Computed values

| Crystal | Symmetry | Case | Method | Remark | Highest phonon wavenumber at q = 0 (without LO–TO splitting) [cm^-1] | experiment |
|---|---|---|---|---|---|---|
| copper aluminum diselenide | P42/m | +0.75% (001) biaxial strain | MACE-MPA-0 (machine-learned potential) | without LO-TO splitting | 393 | - |
| WIr3 | Pm-3m | - | MACE-MPA-0 (machine-learned potential) | without LO-TO splitting | 161 | - |
| WGe2 | I4/mmm | +2% biaxial strain in the (001) plane | vdW-DF | without LO-TO splitting | 254 | - |
| Mo2SSe2Te | Pm | -1% (001) biaxial strain | rVV10 | without LO-TO splitting | 379 | - |
| SrPb2Bi | P4/mmm | -1.6% (110) biaxial strain | r²SCAN | without LO-TO splitting | 131 | - |
| Mg2AgZn2Hg | C2/m | (001) plane strained biaxially by +2.25%, remaining dimensions unchanged | PET-OMat-S (machine-learned potential) | without LO-TO splitting | 219 | - |
| Rb2CdCl2Br2 | I4/mmm | - | r2SCAN+D3(BJ)-ATM | without LO-TO splitting | 252 | - |
| Cd4SSeTe2 | Cm | - | Stillinger-Weber (force field) | without LO-TO splitting | 340 | - |
| HfNb3S8 | C2/m | - | r2SCAN+D3(BJ) | without LO-TO splitting | 383 | - |
| Cd2Be2S3Se | R3m | uniaxially strained by -0.5% along [1-100] | PBEsol | without LO-TO splitting | 611 | - |
| CsRbAu2 | P4/mmm | - | PET-OMAD-S (machine-learned potential) | without LO-TO splitting | 87 | - |
| Na2CaPbBr6 | R3 | - | PET-OMAD-S (machine-learned potential) | without LO-TO splitting | 183 | - |
| MgCdSSe | P3m1 | pressure: 4 GPa | PET-OMat-S (machine-learned potential) | without LO-TO splitting | 338 | - |
| Ga3AlAsSb3 | Pmm2 | +2.4% biaxial strain in the (100) plane, other dimensions held | PBEsol | without LO-TO splitting | 312 | - |
| theta-alumina | - | pressure: 6 GPa | PBEsol | without LO-TO splitting | 844 | Al2O3 (corundum, R-3c) at ambient pressure: highest zone-centre phonon 751 cm⁻¹ (ceramic, Raman backscattering) |
| Ag3Si2 | R-3m | with the lattice vectors of Cu3Si2 | PBEsol | without LO-TO splitting | 489 | - |
| In5GaP5As | P3m1 | +1% (11-20) biaxial strain | r²SCAN | without LO-TO splitting | 354 | - |
| SrMgAg | P4/nmm | - | PET-OMAD-S (machine-learned potential) | without LO-TO splitting | 227 | - |
| Ni3Sn4 | C2/m | +1.2% shear deformation between [010] and [100] | r²SCAN | without LO-TO splitting | 242 | - |
| Hf3ZrO8 | P2/m | - | PBEsol | without LO-TO splitting | 792 | - |
| wurtzite boron nitride | - | - | HISS | without LO-TO splitting | 1188 | BN (hexagonal, AA' stacking, P63/mmc): highest zone-centre phonon 1366 cm⁻¹ (Raman spectroscopy) |
| CsRbSn2F6 | Amm2 | - | PBEsol | without LO-TO splitting | 476 | - |
| TaNbCu3In3 | P4mm | - | PET-OMAD-S (machine-learned potential) | without LO-TO splitting | 225 | - |
| yttrium indium oxide | Pnma | (001) plane strained biaxially by +3%, remaining dimensions unchanged | CHGNet 0.3.0+D3(BJ) (machine-learned potential) | without LO-TO splitting | 555 | unstrained YInO3 (P63cm): highest zone-centre phonon 611 cm⁻¹ (powder, 295 K, Raman) |